Computed values

ZnAuAl2Ba [I4mm]
functional: hybrid DFT (HSE06)
calculated electronic band gap: 0.00 eV

B2ClBr5 [Pm], at a pressure of 2 GPa
functional: HSE06+D3
maximum distance from Cl to its first-shell neighbors: 1.724 Å
volume change: -21.45 %

KGeO6I [P312], +2.4% uniaxial strain along [1-100], other dimensions held
functional: DFT (r2SCAN)
calculated electronic band gap: 3.22 eV

ZrPtPdZn [F-43m]
functional: rSCAN
average volume per atom: 16.4 Å3/atom

Sn2TeSe2S4 [C2]
functional: r2SCAN+D3(BJ)
CBM effective mass: 0.52 mₑ

Fe2LiIO6 [R3]
functional: SevenNet-0 (machine-learned potential)
average volume per atom: 11.8 Å3/atom

MoBr6 [R-3], at a pressure of 2 GPa
functional: hybrid DFT (HSE06)
calculated smallest valence-to-conduction band gap at the same k-point: 0.573 eV

CaGe2O5 [P-1], -1% biaxial strain in the (100) plane
functional: PET-OMat-S (machine-learned potential)
minimum optical phonon frequency ω_min at the Γ point (imaginary modes negative): 90.90 cm⁻¹

L12 Pt3V
functional: r2SCAN+SOC
average DOS within approximately ±0.2 eV of the Fermi level: 0.934 states/eV per atom
highest spin moment of any atom: 1.678 μ_B
magnitude of the largest atomic orbital magnetic moment: 0.046 μ_B
expt.: Pt3V (phase not stated): ordered moment = 1 μB (for V, 1.7 K, atomically ordered)

Mn2Cd2SeTe3 [P3m1]
functional: DFT (r2SCAN)
remark: not the ground state
ΔEf: -0.62 eV atom⁻¹

germanium(IV) selenide [P-3m1]
functional: DFT (r2SCAN)
highest phonon frequency at q = 0 for the cell used in the calculation: 295.9 cm⁻¹

ScIn2YN4 [Pm], with the lattice vectors of YIn2GaN4
functional: hybrid DFT (HSE06)
calculated electronic band gap: 2.14 eV

GaIr2Y2 [Immm]
functional: DFT-PBEsol
ΔEf: -0.85 eV atom⁻¹

wurtzite CdTe [P63mc]
functional: mBEEF
average volume per atom: 35.5 Å3/atom
expt.: CdTe (F-43m): volume = 34.01 Å³/atom (diffraction)

CuSrSeF [P4/nmm], uniaxial strain ∥ [110]: -2%
functional: PET-OMAD-S (machine-learned potential)
remark: without LO-TO splitting
highest phonon wavenumber at q = 0 (without LO–TO splitting): 310 cm⁻¹

Rb2BeO2 [I4/mmm]
functional: DFT-PBEsol
hole effective mass (harmonic mean over directions): 2.095 mₑ
isotropic shear modulus μ (Hill approximation): 10.64 GPa
aggregate Young's modulus Y (VRH): 28.70 GPa
elastic stiffness constant C11: 44.74 GPa
elastic stiffness constant C12: 20.20 GPa

Pb2CdBeP4 [I-4], with the lattice vectors of BeCdSn2P4
functional: DFT (r2SCAN)
average distance from each atom to its closest neighbor: 2.306 Å
average nearest-neighbor distance at the 4-coordinate Pb site: 2.587 Å

IrCr3N [Pm-3m]
functional: PBEsol+DMFT
largest long-lived d-shell local moment in the paramagnetic state: 0.565 μ_B
highest instantaneous on-site magnetic moment of the d electrons: 2.096 μ_B
ratio of the quasiparticle effective mass to the band mass: 1.535

Ag4Mg2Sr5Ba [I4/mmm]
functional: PET-MAD-S 1.6 (machine-learned potential)
ΔEf: -0.18 eV atom⁻¹

V2ScLuO8 [I-4]
functional: hybrid DFT (HSE06)
highest phonon frequency at q = 0 for the cell used in the calculation: 870.4 cm⁻¹
LuVO4–ScVO4 mixing energy (I41/a endmembers as reference): 7.268 meV/atom

BaSiF6 [R-3m], +2% uniaxial strain along [0001]
functional: MS0
average volume per atom: 13.3 Å3/atom
expt.: unstrained BaSiF6 (R-3m): volume = 13.08 Å³/atom (diffraction)

MnPt3Fe2 [C2/m]
functional: DFT-PBEsol
remark: not the ground state; without LO-TO splitting
highest phonon wavenumber at q = 0 (without LO–TO splitting): 246 cm⁻¹

AlAg8 [I4/mmm], (110) biaxial strain, ε = +1.5%
functional: hybrid DFT (HSE06)
average DOS within approximately ±0.2 eV of the Fermi level: 0.241 states/eV per atom
E_strain: 2.267 meV/atom
mean in-plane normal stress in the tension-positive convention: 1.217 GPa

NiAuCu2Sn8 [I4/mmm]
functional: DFT (LDA)
average DOS within approximately ±0.4 eV of the Fermi level: 0.446 states/eV per atom

SnZn2GeP4 [I-4], shear strain of +2.4% between the [100] and [001] directions
functional: DFT-PBEsol
minimum optical phonon frequency ω_min at the Γ point (imaginary modes negative): 85.51 cm⁻¹

Ag2AuPt [R3m]
functional: hybrid DFT (HSE06)
calculated electronic band gap: 0.00 eV

Ga4InAlP2Sb4 [Cm]
functional: DFT-PBEsol
average volume per atom: 26.7 Å3/atom

Ge2Bi2TeSe5 [Cm]
functional: HSE06+D3(BJ)
calculated electronic band gap: 0.93 eV

GaAl3N3P [Amm2], at 6 GPa
functional: HSE12s
calculated smallest valence-to-conduction band gap at the same k-point: 0.293 eV

CsGeSbI6 [P312], at a pressure of 1 GPa
functional: DFT-PBEsol
calculated electronic band gap: 2.02 eV

SrGeF6 [R-3m]
functional: DFT-PBEsol
remark: without LO-TO splitting
highest phonon wavenumber at q = 0 (without LO–TO splitting): 633 cm⁻¹

wurtzite cadmium(II) selenide [P63mc], uniaxial strain ∥ [1-100]: -1%
functional: PBEsol on HSE06 bands + SOC
orientation-averaged electron mobility at 300 K: 733.7 cm2/V·s
μe along the stress axis at 300 K: 733.9 cm2/V·s
mean transverse electron mobility (⊥ to the loading axis, 300 K): 733.6 cm2/V·s
Tr(μh)/3 at T = 300 K: 43.28 cm2/V·s
hole mobility along the stress direction at 300 K: 60.29 cm2/V·s
300 K mobility of holes averaged over directions perpendicular to the stress: 34.78 cm2/V·s
expt.: CdSe (P63mc): electron mobility = 650 cm²/(V s) (300 K, undoped); unstrained CdSe (P63mc): hole mobility = 50 cm²/(V s) (300 K)